NaCl-type indium(II) telluride, external pressure of 2 GPa / DFT-PBE / density of states within about 0.2 eV of the Fermi level 0.438 states/eV per atom / mean Fermi velocity 10.44 10⁵ m/s
Ag3Pt [Pm-3m] / DFT-PBEsol / volume 16.1 Å³/atom
zincblende cadmium(II) sulfide [F-43m], under biaxial strain of +2.4% in the (001) plane / DFT-PBEsol / density 4.788 g/cm³ / mean distance to the nearest neighbour 2.536 Å / shortest distance from Cd to its first shell of neighbours 2.536 Å / longest distance from Cd to its first shell of neighbours 2.536 Å / strain normal to the (001) plane -3.672 %; vs observed: unstrained CdS (cubic, F-43m): density = 4.82 g/cm³
C4 Hf1 Nb2 Ta1 [P4/mmm] / DFT-PBEsol / bulk modulus 309 GPa
Ag1 Li1 [I41/amd], fixed AgAl cell / DFT-PBEsol / lowest optical phonon at the zone centre (negative if imaginary) 103.2 cm⁻¹
N2 Nb1 Ru1 [P-6m2] / PET-OMat-S (machine-learned potential) / formation energy -0.09 eV/atom
ordered PdGe0.5Si0.5 [P4/mmm] / DFT-r2SCAN / formation energy -0.22 eV/atom
ordered Sc0.5In0.5N [P4/mmm] / DFT-PBE / mean electron effective mass 0.10 m_e
δ′-NbN [P63/mmc] / DFT-PBE / volume 10.9 Å³/atom; vs observed: volume = 10.55 Å³/atom (diffraction)
ZrTi3Ni4Sn4 [P-43m] / DFT-PBEsol / formation energy -0.62 eV/atom
Al [Fm-3m], at 6 GPa / DFT-PBEsol / electron-phonon coupling constant λ 0.336 / electrons' mean free path at 300 K 28.89 nm; vs observed: Al (Fm-3m) at ambient pressure: electron–phonon coupling constant = 0.38 (by McMillan's formula, inverted McMillan formula from Tc and the Debye temperature)
Zn4Te3O [P-43m] / DFT-PBE (remark: doubtful: it includes the strain energy of another functional's geometry) / energy of mixing from ZnTe and ZnO in the F-43m structure 193.1 meV/atom